Computed values

Task: estimate the r2SCAN result for SrSm2FeSe5 (space group #140).
Answer: enthalpy of formation -1.75 eV/atom

Task: estimate the r2SCAN result for ThFe5Al7 (space group #44).
Answer: enthalpy of formation -0.33 eV/atom

Task: estimate the r2SCAN result for Y3CuGe3 (space group #12).
Answer: enthalpy of formation -0.85 eV/atom

Task: estimate the HSE06+D3 result for KInTe2 (space group #140).
Answer: enthalpy of formation -0.85 eV/atom

Q: What does r²SCAN+rVV10 give for CuHg7Cd24Se32 (space group P-43m)?
A: The enthalpy of formation is -0.59 eV/atom.

Q: What does r2SCAN give for Hf3PN (space group Cmcm)?
A: The enthalpy of formation is -1.47 eV/atom.

Task: estimate the r2SCAN result for Ca2Rh2As (space group Fdd2).
Answer: enthalpy of formation -0.82 eV/atom

Q: What does r2SCAN give for BaSrInNbO6 (space group #216)?
A: The enthalpy of formation is -2.89 eV/atom.

Q: What does HSE06 give for LiScB2O5 (space group #2)?
A: The enthalpy of formation is -2.79 eV/atom.

Q: What does r2SCAN give for BaYCuS3 (space group Cmcm)?
A: The enthalpy of formation is -1.99 eV/atom.

Task: estimate the r2SCAN result for Nb2W3 (space group #139).
Answer: enthalpy of formation -0.06 eV/atom

Task: estimate the r2SCAN result for A15 Mo3Ge.
Answer: enthalpy of formation -0.15 eV/atom
In experiments on it, the formation enthalpy is -21 kJ/mol.

Task: estimate the r²SCAN+rVV10 result for SmCrB4 (space group #55) (non-spin-polarized).
Answer: enthalpy of formation -0.61 eV/atom

Task: estimate the r²SCAN+rVV10 result for monoclinic CaSi2O5.
Answer: enthalpy of formation -3.19 eV/atom
In experiments on CaSi2O5 (P-1), the formation enthalpy is -2483 kJ/mol (by high-temperature oxide melt calorimetry).

Q: What does r²SCANh give for Mg7Zn24SnO32 (space group #1)?
A: The enthalpy of formation is -1.90 eV/atom.

Task: estimate the r²SCAN+rVV10 result for Cs2LiTbCl6 (space group Fm-3m).
Answer: enthalpy of formation -2.54 eV/atom

Task: estimate the HSE06 result for Ba5Ga6O14 (space group #36).
Answer: enthalpy of formation -2.36 eV/atom

Task: estimate the r²SCAN+rVV10 result for SrSn3Se4 (space group Cmmm).
Answer: enthalpy of formation -0.90 eV/atom

Task: estimate the r2SCAN result for GdYPt (space group #62).
Answer: enthalpy of formation -0.96 eV/atom

Task: estimate the r2SCAN result for cubic boron phosphide (non-spin-polarized).
Answer: enthalpy of formation -0.48 eV/atom
Measurements on BP (F-43m) find a formation enthalpy of -115 kJ/mol (give or take 0.024, from β-rhombohedral boron and white phosphorus, at 298 K, by fluorine combustion calorimetry).

Q: What does r²SCAN+rVV10 give for Cu2InTe3 (space group Cc)?
A: The enthalpy of formation is -0.24 eV/atom.

Q: What does r2SCAN give for Ta4NiAl (space group #124)?
A: The enthalpy of formation is -0.23 eV/atom.

Task: estimate the optB86b-vdW result for β-zirconium nitride chloride.
Answer: enthalpy of formation -2.05 eV/atom

Task: estimate the r2SCAN result for FeZr24W7N48 (space group #8).
Answer: enthalpy of formation -1.38 eV/atom